DFT-PBEsol gives CoPd in No. 164 a calculated band gap of 0.00 eV. In the lab, Pd0.5Co0.5 (alloy) shows a band gap of 0 eV (metallic, no gap). DFT-PBEsol predicts that an isolated sheet of CuSn5O6 (remark: doubtful) has a work function of 4.87 eV. DFT-PBEsol gives RuAl2 in No. 164 (with the lattice vectors of CoAl2) (remark: doubtful: differences from other cells or methods may come from unequal k-meshes, smearings or other settings) a lowest optical phonon at the zone centre (negative if imaginary) of 192.8 cm⁻¹. DFT-PBE predicts that Mg3CdZn2O6 in Cm (+1% biaxial strain in the (001) plane) has a volume of 13.1 Å³/atom. DFT-r2SCAN gives Si5C3 in P-43m a volume of 12.5 Å³/atom. DFT-PBE gives Sm3Fe3B2C3 in No. 194 a lattice constant a of 3.504 Å and a lattice constant c of 29.57 Å. GFN1-xTB (tight binding) gives Co3NiSi4 in No. 146 (+3% (0001) biaxial strain) an energy relative to the unstrained cell of 14.48 meV/atom and a mean in-plane stress, positive in tension of 6.159 GPa. SevenNet-0 (machine-learned potential) predicts that Zn4GeSiO8 in No. 82 has a bulk modulus of 122 GPa. PBEsol+SOC predicts that an isolated sheet of TiSnSSe3 has a work function of 5.77 eV. DFT-r2SCAN gives Re3Ga in No. 63 a volume of 14.8 Å³/atom. PBE+D3(BJ) predicts that SrPbAsBr in No. 25 (remark: without LO-TO splitting) has a top optical phonon of 180 cm-1. DFT-PBEsol gives Zn5Pb in No. 155 a density of states within about 0.2 eV of the Fermi level of 0.267 states/eV per atom. PET-OMat-S (machine-learned potential) predicts that PtCu2Al in No. 166 (remark: without LO-TO splitting) has a top optical phonon of 310 cm-1. LAK gives CsI (cesium iodide) in No. 225 (+3% (001) biaxial strain) (remark: without LO-TO splitting) a top optical phonon of 75 cm-1. Experiment gives unstrained CsI (Pm-3m) a highest zone-centre phonon of 63.71 cm⁻¹ (measured phonon dispersion). DFT-r2SCAN gives BeHg3Zn2Se6 in No. 8 an energy of formation of -0.49 eV/atom. DFT-PBEsol gives an isolated sheet of MnTiO2Br2 a mean distance to the nearest neighbour of 2.159 Å, a height between the outermost atoms of 5.659 Å, a lattice constant a of 3.413 Å, a lattice constant b of 3.767 Å and a mean distance from the Mn site to its 6 nearest neighbours of 2.308 Å. r2SCAN+SOC gives gallium antimonide-I (+1.5% (110) biaxial strain) an energy relative to the unstrained cell of 4.640 meV/atom and a mean in-plane stress, positive in tension of 1.648 GPa. DFT-PBE predicts that a sheet of ZrSeTe (+2% biaxial strain in its plane) has an energy relative to the unstrained cell of 5.998 meV/atom and a mean in-plane stress, positive in tension of 1.146 N/m. DFT-PBEsol gives anhydrite (CaSO4) in Cmcm an energy of formation of -2.34 eV/atom. Experiment gives it a formation enthalpy of -1434.1 kJ/mol (orthorhombic, 298 K). DFT-PBE predicts that In5AlP6 in No. 115 (+2.4% [001] uniaxial strain) has a mean electron mass of 0.06 m_e. DFT-r2SCAN gives TiZrN2 in No. 123 (under an applied pressure of 2 GPa) a density of states within about 0.2 eV of the Fermi level of 0.409 states/eV per atom and a mean Fermi velocity of 7.457 10⁵ m/s. PET-OMat-S (machine-learned potential) predicts that TiMoN2 in P3m1 has a bulk modulus of 296 GPa. PET-OMAD-S (machine-learned potential) predicts that In2GaN2As in Imm2 has an elastic Debye temperature of 321.0 K. DFT-PBE gives BiSb (bismuth antimonide) in No. 160 a volume of 34.4 Å³/atom. DFT-PBE gives ScY2AlO6 in No. 146 a volume of 12.4 Å³/atom. DFT-PBE gives ZnGaAlO4 in Imma a mean electron mass of 0.29 m_e. r2SCAN+D3(BJ) predicts that hexagonal indium nitride has a volume of 15.4 Å³/atom. Experimentally, it has a volume of 15.39 Å³/atom (diffraction). DFT (LDA) predicts that W3AlC2 in No. 194 (+0.75% (0001) biaxial strain) has a density of states within about 0.4 eV of the Fermi level of 0.608 states/eV per atom, an energy relative to the unstrained cell of 1.681 meV/atom and a mean in-plane stress, positive in tension of 3.365 GPa. DFT-PBE gives K2SeO in No. 186 a hole mass (harmonic mean over directions) of 1.297 m_e. SCAN gives polar orthorhombic hafnia in No. 29 a hole mass (harmonic mean over directions) of 1.926 m_e. DFT-PBEsol predicts that HfZrTi2Si4 in No. 47 (under an applied pressure of 12 GPa) has a density of states within about 0.2 eV of the Fermi level of 0.484 states/eV per atom. PET-MAD-S 1.6 (machine-learned potential) gives WAl5 in P6322 a bulk modulus of 127 GPa.